Calculated properties

La2Ag5Al5 (No. 47) by DFT (PBEsol) → cell volume per atom 20 Å³ per atom
TaV3Te8 (No. 187) by r2SCAN+rVV10 → cell volume per atom 26 Å³ per atom
Bi2SbTe3 (No. 164) by r2SCAN meta-GGA → cell volume per atom 36 Å³ per atom
Li8Au (No. 139) by DFT (PBEsol) → cell volume per atom 18 Å³ per atom
Ba2RhZn (No. 194) by r2SCAN+rVV10 → cell volume per atom 35 Å³ per atom
La5PSe4 (No. 166) by r2SCAN+rVV10 → cell volume per atom 28 Å³ per atom
CaTiAs2 (No. 166) by r2SCAN meta-GGA → cell volume per atom 21 Å³ per atom
PrHI2 (No. 160) by r2SCAN meta-GGA → cell volume per atom 31 Å³ per atom
V4O9 (No. 62) by r2SCAN+U → cell volume per atom 12 Å³ per atom; vs measured: volume 11.76 Å³/atom (diffraction)
Zr4MnCu (No. 97) by r2SCAN meta-GGA → cell volume per atom 20 Å³ per atom
V10BeSi2C3 (Cmmm), no spin by r2SCAN meta-GGA → cell volume per atom 11 Å³ per atom
dolomite-type SrSn(BO3)2 (R-3) by r2SCAN+rVV10 → cell volume per atom 12 Å³ per atom; vs measured: volume 11.82 Å³/atom (diffraction)
TiVGaC (P-3m1) by r2SCAN meta-GGA → cell volume per atom 13 Å³ per atom
stannite Cu2ZnSiTe4 by r2SCAN+rVV10 → cell volume per atom 26 Å³ per atom
MnSn2O6 (No. 60) by r2SCAN+U+rVV10 → cell volume per atom 11 Å³ per atom
tantalum pentoxide (Ta2O5) (No. 59) by r2SCAN meta-GGA → cell volume per atom 14 Å³ per atom; vs measured: Ta2O5 (Pmmm): volume 12.73 Å³/atom (diffraction)
Zn2OS (No. 122) by r2SCAN+rVV10 → cell volume per atom 15 Å³ per atom
potassium barium phosphate (KBaPO4) (No. 62) by r2SCAN meta-GGA → cell volume per atom 16 Å³ per atom; vs measured: volume 15.55 Å³/atom (diffraction)
GdAg3Br6 (C2) by r2SCAN+rVV10 → cell volume per atom 28 Å³ per atom
hexagonal zirconium monophosphide (No. 194) by r2SCAN meta-GGA → cell volume per atom 19 Å³ per atom; vs measured: ZrP (Fm-3m): volume 18.30 Å³/atom (diffraction)
(H3O)4HfIrF12 (No. 2) by r2SCAN+rVV10 → cell volume per atom 10 Å³ per atom
GdHCl2 (No. 11) by r2SCAN+rVV10 → cell volume per atom 21 Å³ per atom
NaGaSe2 (No. 33) by r2SCAN meta-GGA → cell volume per atom 27 Å³ per atom
In4Se3S2 (No. 11) by r2SCAN+rVV10 → cell volume per atom 26 Å³ per atom
SrPbBi2TiNb2O12 (No. 107) by r2SCAN+rVV10 → cell volume per atom 13 Å³ per atom
chromium vanadate-III by r2SCAN meta-GGA → cell volume per atom 11 Å³ per atom; vs measured: volume 11.38 Å³/atom (diffraction)
indium monoselenide (InSe) (No. 58) by r2SCAN meta-GGA → cell volume per atom 28 Å³ per atom
NiPt2Te2 (No. 72) by r2SCAN+rVV10 → cell volume per atom 18 Å³ per atom
Hf3SiO8 (No. 121) by HSE06 hybrid DFT → cell volume per atom 11 Å³ per atom
CrMn2AlB4 (No. 47) by r2SCAN meta-GGA → cell volume per atom 9 Å³ per atom
MgCd2TeSe2 (No. 36) by r2SCAN+rVV10 → cell volume per atom 30 Å³ per atom
La6BO6N3 (No. 63) by r2SCAN meta-GGA → cell volume per atom 16 Å³ per atom; vs measured: volume 15.84 Å³/atom (diffraction)